Computed values

- GeSn5N8 [I-4, tetragonal]: DFT-PBEsol (remark: doubtful: the gap is so narrow that the bands may be inverted) hole eff. mass (directional harmonic avg.) 1.658 m₀
- HfTa4C2N3 [R3m, rhombohedral], at 8 GPa: PET-OMat-S (machine-learned potential) volume 11 Å³ per atom
- HfZrO4 [P-4m2, tetragonal], +1% biaxial strain parallel to (001): DFT-PBEsol volume 11 Å³ per atom
- YNbO4 [P2/c], started as P2/c: DFT-PBE (remark: doubtful: it includes the strain energy of another functional's geometry) enthalpy of formation -3.2 eV/atom
- PbHgSSe [R3m, rhombohedral], at 4 GPa: DFT (LDA) volume 22 Å³ per atom
- CsNaAu2 [P4/mmm]: DFT-PBE frequency of the lowest Γ-point optical mode (negative values denote imaginary frequencies) 38.81 cm-1
- Hf4TiCN4 [R3m, rhombohedral], +0.75% uniaxial deformation along [11-20]: DFT-PBE average lateral strain -0.189 %
- AuAgTe4 [P2/c]: DFT-PBEsol (remark: without LO-TO splitting) ω_max(Γ) 169 cm-1 [measured: highest zone-centre phonon 158 cm⁻¹ (300 K, polarized Raman)]
- HfZrNbN3 [I4mm, tetragonal], +1% biaxial strain parallel to (110): DFT-r2SCAN volume 12 Å³ per atom
- WS3 [Pm-3m, cubic]: DFT-r2SCAN (remark: doubtful: it includes the strain energy of another functional's geometry) relative energy vs. the P6/mmm polymorph 52.38 meV/atom
- RbFeZrF7 [Cmcm, orthorhombic]: DFT-r2SCAN total magnetic moment per atom 0.4 μ_B/atom
- CrVO4-type PVO4: DFT-r2SCAN largest on-site spin moment 1.888 Bohr magnetons [measured: ordered moment 0.8 μB (for V, 2 K, neutron powder diffraction)]